Calculated properties

cubic double perovskite Ba₂O₆WZn was studied in HSE06, where its calculated direct gap Eg,dir equals 4.367 eV.

Within HSE06, Cu₂MgSe₂SiTe₂ (Fmm2) is found to have a calculated direct gap Eg,dir of 1.510 eV.

Within HSE06, Ca2InPN4 (Pmn21) is found to have a calculated direct gap Eg,dir of 2.119 eV and a direction-averaged hole mass mh (harmonic mean) of 2.037 m0.

BaF₂ (P-62m) was studied in DD-RSH-CAM+SOC, where its calculated direct gap Eg,dir equals 11.79 eV. Experimentally, BaF2 (Fm-3m) has a smallest direct gap of 11.0 eV (far-UV reflectance).

BeHg₄Se₄Te₂Zn (Cm) (at 4 GPa) was studied in r2SCAN, where its calculated direct gap Eg,dir equals 0.163 eV.

Within revM06, Al₃N₂P (Imm2) (+0.8% biaxial strain in the (001) plane) is found to have a calculated direct gap Eg,dir of 2.087 eV.

LiAgAl2S4 (I-4) was studied in vdW-DF-cx, where its calculated direct gap Eg,dir equals 3.031 eV.

Within SCAN0, Bi₂NaO₆Sc (R3) (+3% biaxial strain in the (0001) plane, other dimensions held) is found to have a calculated direct gap Eg,dir of 2.423 eV.